Simulation summary

1. Ta3NbC4 (space group Pm-3m): DFT (r2SCAN) rms Fermi velocity 9.22 10⁵ m/s, a-axis plasma frequency 7.94 eV, intraband plasma frequency for b-axis polarisation 7.94 eV, unscreened plasma frequency along c 7.94 eV
2. Co4Mn19S14 (space group P-4m2): DFT (r2SCAN) V/N 19 Å3/atom
3. Ti4C3O (space group R-3m): DFT (r2SCAN) V/N 10 Å3/atom
4. Mo5P4Te2 (space group R3m), spin-orbit: if heavy: the Boltzmann equation for a metal (on r²SCAN's electron-phonon coupling, with PBEsol's spin-orbit correction) ρph(300 K) from r2SCAN with any SOC correction 28.44 μΩ cm, phonon-limited resistivity along the most conductive direction at 300 K 18.98 μΩ cm, ρ_max/ρ_min over crystal directions 492.75, electron λ_mfp (300 K, r2SCAN, any SOC correction applied) 9.1 nm, r2SCAN Drude scattering time τ of electrons at 300 K, including any SOC correction 18.0 fs, r2SCAN square-wire resistivity ρ (w = 8 nm, T = 300 K, any SOC correction included) 30.5 μΩ cm
5. MoCrB2 (space group Amm2): DFT (r2SCAN) magnetic moment 0.0 Bohr magnetons per atom
6. PbSn2PoTe2 (space group I4/mmm): r²SCAN+rVV10 B0 45 GPa
7. Ge4Te3S (space group R-3m): hybrid DFT (HSE06) calculated min. direct gap 0.45 eV
8. Sc6O5N (space group P-3m1): r²SCAN with the coupling to phonons Sommerfeld constant γ from r2SCAN 19.61 mJ/(mol K²)
9. Al16SiSb15 (space group I-43m): DFT (r2SCAN) B0 56 GPa
10. Ag2CdSiTe4 (space group I-42m): r²SCAN+rVV10 enthalpy of formation -0.2 eV atom⁻¹
11. Hf2CO2 (space group P-3m1), carriers: both: a thermal average over PBEsol's bands (fitted to HSE06's) n-type conductivity effective mass from HSE06 bands 0.362 mₑ
12. Zn4SiO6 (space group I-4): hybrid DFT (HSE06) magnetic moment 0.0 Bohr magnetons per atom
13. YGeAsO6 (space group P312), temperature: 300: Boltzmann equation in PET-MAD, on a structure that the potential relaxed and DFT didn't direction-averaged lattice thermal conductivity at 300 K from the phonon BTE with a machine-learning interatomic potential 14.98 W m-1 K-1, phonon thermal conductivity in the direction of highest conductivity at 300 K from Boltzmann transport calculations with an ML potential 16.46 W m-1 K-1, lattice contribution to the thermal conductivity at 300 K, minimized over direction (Boltzmann equation, ML interatomic potential) 12.03 W m-1 K-1, ratio of maximum to minimum directional lattice thermal conductivity at 300 K from the Boltzmann transport equation with a machine learning interatomic potential 1.37, directionally averaged lattice thermal conductivity κL of the isotopically pure crystal at 300 K from the phonon BTE with an ML potential 15.12 W m-1 K-1, MLIP-BTE average phonon linewidth normalized by frequency at 300 K 0.96 %
14. ScNbB4 (space group P6/mmm), spin-orbit: if heavy: DFT (r2SCAN) ρph(300 K) along the best-conducting direction (r2SCAN, SOC-corrected where applicable) 6.90 μΩ cm, resistivity anisotropy ρ_max/ρ_min (r2SCAN, with any spin-orbit correction) 1.76, resistivity due to phonon scattering at 77 K, calculated with Ziman's formula 0.35 μΩ cm, r2SCAN phonon-limited temperature coefficient of resistivity α at 300 K with any correction for spin-orbit coupling 0.525 % per K, r2SCAN Drude scattering time τ of electrons at 300 K, including any SOC correction 30.9 fs, r2SCAN plasma energy including any spin-orbit correction 4.43 eV
15. KInGaAlS4 (space group C2/c): HSEsol calculated band-gap energy 2.4 eV
16. K5Te (space group Pmmn): DFT (r2SCAN) width of the transparency window above the lowest plasmon 1.65 eV, photon-energy span of the hyperbolic band 0.00 eV, chroma 27, CIELAB lightness 40, CIELAB red–green component 25, CIELAB yellow-blue coordinate b* 11
17. SiC (space group P-3m1): a fit to the RPA's screening (on r²SCAN's bands) inverse range of the dielectric screening 1.42 Å⁻¹
18. rock salt magnesium oxide: hybrid DFT (HSE06) calculated min. direct gap 6.61 eV [observed: band gap = 7.8 eV]
19. HfTiN2 (space group R-3m): linear response in r²SCAN electron-phonon coupling strength 0.79
20. yttrium oxysulphide (Y2O2S) (space group Immm): DFT (r2SCAN) V/N 19 Å3/atom
21. Li4HgP2 (space group Cc): G0W0 with spin-orbit coupling calculated band-gap energy 1.7 eV
22. Ca4MgAl10C10 (space group R3m): DFT (r2SCAN) density 2.98 g/cm3, ΔE vs. competing phases 31 meV atom⁻¹, cohesion energy 5.18 eV atom⁻¹
23. MgZnSb4 (space group F222), (311) surface: r²SCAN+rVV10 (remark: may be polar) surface energy per unit area 0.6 J m⁻²
24. Ag2CdSnS4 (space group Pc): DFT (r2SCAN) calculated band-gap energy 0.9 eV